DFT results

[GGA-PBEsol] CoNi3Si4 (Pm), -1.5% biaxial strain in the (010) plane: atomic volume = 11.7 Å3/atom
[DFT-LDA] AlGa₂AsSb₂ (P3m1, no. 156), under biaxial strain of +1% in the (0001) plane: atomic volume = 26.5 Å3/atom
[MACE-MPA-0 (machine-learned potential)] Zr₂HfS₆ (Immm, no. 71): atomic volume = 20.4 Å3/atom
[GGA-PBE] SbGaPAs (Pmm2, no. 25): atomic volume = 27.4 Å3/atom
[GGA-PBEsol] TiHfPb₂O₆ (P4mm, no. 99), -1% uniaxial strain parallel to [001]: atomic volume = 13.2 Å3/atom
[PET-OMAD-S (machine-learned potential)] zinc metasilicate (Imm2, no. 44), -1% uniaxial strain parallel to [010]: atomic volume = 8.7 Å3/atom [experiment: unstrained ZnSiO3 (C2/c): volume = 11.05 Å³/atom (diffraction)]
[PET-OMAD-S (machine-learned potential)] KSbO3 (Pnma), +1.2% biaxial strain in the (100) plane (remark: doubtful): atomic volume = 12.9 Å3/atom [experiment: unstrained KSbO3 (R-3): volume = 15.11 Å³/atom (diffraction)]
[PET-OMAD-S (machine-learned potential)] Al₂NiCu₃Ag₂ (R3m, no. 160), P = 3 GPa: atomic volume = 12.9 Å3/atom
[GGA-PBE] Zn₃SSeTe (P3m1, no. 156): atomic volume = 24.3 Å3/atom
[GGA-PBE] nickel trialuminide (R3̄m, no. 166): atomic volume = 14.6 Å3/atom
[SevenNet-l3i5 (machine-learned potential)] TiSi₂O₆ (C222, no. 21), C222 chemical order, 67% hetero-pairs: atomic volume = 16.0 Å3/atom
[GGA-PBEsol] SnNi₂Ag (Pmm2, no. 25): atomic volume = 14.3 Å3/atom
[GGA-PBEsol] CaMg14Nb (P-6m2), -1.6% biaxial strain in the (0001) plane: atomic volume = 22.1 Å3/atom
[r²SCAN] Cu₂Si (P6₃/mmc, no. 194), P = 6 GPa: atomic volume = 11.8 Å3/atom
[DFT-LDA] IrCo (R-3m), +0.8% uniaxial strain along [11-20] (remark: not the ground state): atomic volume = 12.1 Å3/atom
[GGA-PBEsol] LaSO (Cmce, no. 64), -1.5% uniaxial strain parallel to [100]: atomic volume = 18.7 Å3/atom [experiment: unstrained LaSO (Cmce): volume = 19.43 Å³/atom (diffraction)]
[PET-OMat-S (machine-learned potential)] ZrNbO4 (R-3m): atomic volume = 10.9 Å3/atom
[GGA-PBE] ordered Mg₀.₅Cd₀.₅S (P3m1, no. 156): atomic volume = 24.5 Å3/atom
[GGA-PBE] Zr₂TiY (P3m1, no. 156), under biaxial strain of -1% in the (0001) plane: atomic volume = 23.4 Å3/atom
[r²SCAN] Sn₄Pb₂SSe₅ (Cm, no. 8): atomic volume = 28.1 Å3/atom
[GGA-PBEsol] Bi₂Ca₂Sr₂O (Imm2, no. 44): atomic volume = 28.6 Å3/atom
[GGA-PBE] V₂La₂O₉ (C2/m, no. 12): atomic volume = 13.7 Å3/atom
[GGA-PBE] Al₂ZnNiBe₂ (Pm, no. 6), P = 4 GPa: atomic volume = 12.8 Å3/atom
[PBE+U] SrAgCrF6 (P-31c): atomic volume = 16.2 Å3/atom